Calculations on the (001) face of Co2NiCu2 intermetallic [Immm, no. 71] (18.6-Å-thick slab) with GGA-PBEsol yield a surface energy of 3.22 J m-2.
Experimentally, Sb2Se3 (Pnma) has a volume of 26.92 Å³/atom (diffraction). With PBE+D3(BJ), we obtain for antimony selenide [Pnma, no. 62] a volume of 26.4 Å3/atom.